Calculated properties

crystal	space group	theory	remark	result	expt.
Sc3CrO6	R-3	PBE	-	volume 11.5 Å^3/atom	-
RbY(TeO3)2	Pnma	BEEF-vdW	-	volume 19.8 Å^3/atom	volume 17.90 Å³/atom (298 K, diffraction)
Gd4GaSbS9	Aea2	PBE	in its own antiferromagnetic order	total magnetic moment per atom 0.00 μB per atom	-
BaMn2P2	I4/mmm	HSE06+D3	-	polycrystalline shear modulus G 39.7 GPa; E (polycrystalline average) 97.2 GPa; Poisson's ratio of a randomly oriented polycrystal 0.224; C11 133 GPa; C12 18.4 GPa; C13 33.5 GPa	-
AlAs	-	r2SCAN+rVV10	-	computed lowest direct bandgap 2.66 eV	smallest direct gap 3.13 eV
Bi2MnTe4	R-3m	vdW-DF-cx	-	volume 30.8 Å^3/atom	volume 31.69 Å³/atom (diffraction)
TlInP2Se6	P-1	vdW-DF3-opt2	-	lattice parameter along the a axis 6.483 Å; b-axis lattice constant 7.505 Å; lattice parameter c 12.194 Å; angle between the b and c axes 100.03 degrees; lattice parameter β 93.77 degrees; unit cell angle ∠(a, b) 114.40 degrees	-
monoclinic Cu2GeS3	Cc	PBE+D3	-	polycrystalline shear modulus G 34.2 GPa; E (polycrystalline average) 90.1 GPa; Poisson's ratio of a randomly oriented polycrystal 0.317; C11 141 GPa; C12 58.1 GPa; C13 49.5 GPa	-